Simulation summary

| compound | symmetry | system | functional | remark | result | measured |
|---|---|---|---|---|---|---|
| ordered Ga₀.₆Al₀.₄Sb | No. 44 | - | PBEsol | - | mh* (harmonic average over directions) 0.081 m_0 | - |
| PtNi₄ | No. 166 | - | PET-OMat-S (machine-learned potential) | - | heat of formation 0.0 eV per atom | - |
| Cs₂PbSnBr₆ | No. 83 | - | RPBE | - | average volume per atom 42 A^3/atom | - |
| InPS₂Te₂ | No. 5 | biaxially strained by -2% in the (001) plane | GW (G₀W₀@PBE) | - | calculated bandgap 0.8 eV | - |
| α-trizinc diphosphide | - | - | PBE | without LO-TO splitting | ω_max(Γ) 342 cm⁻¹ | highest zone-centre phonon = 362 cm⁻¹ (Raman scattering) |
| Ca4Ni4Ge3 | Cmcm | - | PBE | - | total magnetic moment per atom 0.0 μB per atom | - |
| Fe₂CoNi | No. 123 | - | EAM (force field) | - | minimum optical phonon frequency ω_min at the Γ point (imaginary modes negative) 139.5 cm⁻¹ | - |
| VPtNi | No. 44 | - | PBE | - | heat of formation -0.4 eV per atom | - |
| tausonite (strontium titanium trioxide) | - | under 3 GPa pressure | HSE06 | - | calculated minimum direct band gap 3.596 eV | SrTiO3 (cubic perovskite, Pm-3m) at ambient pressure: smallest direct gap = 3.75 eV |
| face-centered cubic platinum | - | - | PBEsol | - | a-axis lattice constant 3.917 Å; ρ 21.57 g/cc; average distance from each atom to its closest neighbor 2.770 Å | a = 3.92 Å (cubic), density = 21.45 g/cm³ (pure) |
| CdBe4SSe4 | Imm2 | - | PBEsol | - | a-axis lattice constant 3.669 Å; cell length b 3.695 Å; lattice parameter c 26.87 Å; ρ 4.526 g/cc; average distance from each atom to its closest neighbor 2.236 Å | - |
| TaN (tantalum(III) nitride) | No. 194 | lattice parameters set to HfN values | PBE | - | density of states N(E) averaged over approximately EF ± 0.2 eV 0.275 states/eV per atom | - |
| NbW2MoSe8 | Pmm2 | -1% uniaxial strain along [001] | rev-vdW-DF2 | - | strain energy 1.054 meV per atom; stress along the uniaxial loading direction (positive for tension) -1.660 GPa | - |
| In3GaAlN5 | Cm | - | PBEsol | - | mh* (harmonic average over directions) 0.657 m_0 | - |
| Sr₂TiSnO₆ | No. 25 | - | MACE-MPA-0 (machine-learned potential) | - | average volume per atom 13 A^3/atom | - |
| Mg₂ZnO₃ | No. 164 | - | r²SCAN | - | a-axis lattice constant 2.991 Å; lattice parameter c 7.306 Å; ρ 4.751 g/cc; average distance from each atom to its closest neighbor 2.104 Å; shortest O–X distance (X in the first shell) 2.095 Å; longest O bond length in the first coordination shell 2.135 Å | - |
| BeTe₃ | No. 113 | - | PBE | - | calculated bandgap 0.3 eV | - |
| BaPdO₂ | No. 123 | - | r²SCAN | - | average volume per atom 16 A^3/atom | - |
| rhombohedral perovskite cesium triiodogermanate | - | - | GW (G₀W₀@PBE) | - | calculated bandgap 1.1 eV | band gap = 1.63 eV |
| WNbSSe₃ | - | atomically thin sheet | PBE | doubtful | work function φ 5.4 eV | - |
| Pt₃Cd₄ | No. 12 | - | r²SCAN | - | total density of states (TDOS) at EF 0.372 states/eV per atom | - |
| CsCl-type InRh | - | - | PET-OMat-S (machine-learned potential) | - | average volume per atom 17 A^3/atom | volume = 16.32 Å³/atom (diffraction) |
| Cd3Hg2S2Te3 | Cm | +3% biaxial strain in the (001) plane, other dimensions held | LDA | doubtful | strain energy 17.18 meV per atom | - |
| GeNbCSn | No. 25 | - | LDA | - | density of states N(E) averaged over approximately EF ± 0.2 eV 0.595 states/eV per atom; mean Fermi velocity ⟨vF⟩ 3.830 10⁵ m/s | - |